Computed values

| crystal | space group | method | remark | result | expt. |
|---|---|---|---|---|---|
| D03 Fe3Ga | Fm-3m | AM05 | - | lattice constant a 5.660 Å | a = 5.812 Å |
| griceite (lithium fluoride) | - | PBE | without LO-TO splitting | highest optical phonon frequency at Γ 266 cm⁻¹ | highest zone-centre phonon = 305.2 cm⁻¹ |
| CuCaP₂O₇ | P2₁/c | r2SCAN+rVV10 | - | formation energy from the elements -2.5 eV atom⁻¹ | - |
| SnGeS₃ | P2₁/c | optB88-vdW | - | lattice constant a 7.319 Å; lattice constant b 10.204 Å; lattice parameter c 6.934 Å; ∠(a, c) 105.17 ° | b = 10.22, c = 6.873 Å (on the paper's own axes) |
| diamond (carbon) | - | BLYP | - | TO(Γ) frequency 1261 cm⁻¹; LO(Γ) frequency 1261 cm⁻¹ | zone-centre TO phonon = 1333 cm⁻¹ (diamond, single crystal, Raman spectroscopy), zone-centre LO phonon = 1331 cm⁻¹ (diamond, degenerate with TO, Raman) |
| auricupride (AuCu₃) | - | PBEsol | - | formation energy from the elements 0.0 eV atom⁻¹ | formation enthalpy = -26.8 kJ/mol (L12) |
| Zr₅Ge₃ | P6₃/mcm | PET-OMat (a learned potential that was trained on PBE), at its own relaxed structure and not DFT's | - | average volume per atom 20 Å^3/atom | - |
| BGO (bismuth orthogermanate) | - | HSE06+D3 | - | static ε_r 15 | static permittivity = 16 (cubic, single crystal, clamped) |
| NaB₁₅ | Imma | r2SCAN+D3 | - | average volume per atom 8 Å^3/atom | volume = 7.92 Å³/atom (diffraction) |
| CuNd₂BaO₅ | P4/mbm | r2SCAN+rVV10 | - | average volume per atom 14 Å^3/atom | volume = 14.52 Å³/atom (diffraction) |
| trinickel tellurate (Ni₃TeO₆) | R3 | HSE06 | in its own antiferromagnetic order | magnetization M 0.0 μ_B/atom | - |
| γ'-molybdenum monocarbide | P6₃/mmc | optB88-vdW | - | elastic modulus C33 463 GPa; elastic modulus C44 154 GPa; elastic modulus C66 175 GPa | - |
| δ-tungsten monocarbide | - | r2SCAN+D4 | - | elastic modulus C33 1011 GPa; elastic modulus C44 320 GPa; elastic modulus C66 250 GPa | C33 = 972 GPa (single crystal, ultrasonic pulse-echo), C44 = 328 GPa (single crystal) |
| malayaite (SnCaSiO₅) | - | r2SCAN+rVV10, corrected for spin-orbit coupling | - | formation energy from the elements -2.8 eV atom⁻¹ | - |
| Ba6BiB3S12 | P21/c | HSE06, corrected for spin-orbit coupling | - | calculated lowest direct bandgap 3.13 eV | - |
| Re2P | Pnma | revPBE+D3 | - | elastic modulus C33 562 GPa; elastic modulus C44 244 GPa; elastic modulus C66 195 GPa | - |